{"compound": "zinc blende CdTe", "measured": "shear modulus 14.2 GPa, Young's modulus 38.1 GPa (literature aggregate value), Poisson's ratio 0.4, C11 53.3 GPa (cubic, single crystal, 300 K, ultrasonic or resonance frequency), C12 36.1 GPa", "method": "PBE+D3", "isotropic shear modulus [GPa]": 12.6, "tensile modulus (isotropic) [GPa]": 34.2, "Poisson's ratio (polycrystalline average)": 0.357, "C11 [GPa]": 49.8, "C12 [GPa]": 35.1, "C13 [GPa]": 35.1}
{"compound": "antifluorite Na2S", "space_group": "Fm-3m", "measured": "C11 81.4 GPa (antifluorite), C12 33.4 GPa (antifluorite)", "method": "DFT (r2SCAN)", "isotropic shear modulus [GPa]": 19.7, "tensile modulus (isotropic) [GPa]": 48.7, "Poisson's ratio (polycrystalline average)": 0.236, "C11 [GPa]": 57.9, "C12 [GPa]": 17.2, "C13 [GPa]": 17.2}
{"compound": "sphalerite-type CdSe", "measured": "CdSe (F-43m): Young's modulus 53 GPa (film, on GaSb (211)B substrate, nanoindentation); CdSe (P63mc): shear modulus 15.29 GPa (polycrystal, 295 K, from pulse-echo speeds of sound), Poisson's ratio 0.37", "method": "DFT-PBEsol", "isotropic shear modulus [GPa]": 15.4, "tensile modulus (isotropic) [GPa]": 42.1, "Poisson's ratio (polycrystalline average)": 0.365, "C11 [GPa]": 63.8, "C12 [GPa]": 46.2, "C13 [GPa]": 46.2}
{"compound": "MnP-type NiSi", "measured": "NiSi (Pnma): Young's modulus 132 GPa (average for polycrystalline thin film)", "method": "revPBE", "isotropic shear modulus [GPa]": 75.7, "tensile modulus (isotropic) [GPa]": 196, "Poisson's ratio (polycrystalline average)": 0.295, "C11 [GPa]": 258, "C12 [GPa]": 156, "C13 [GPa]": 87.7}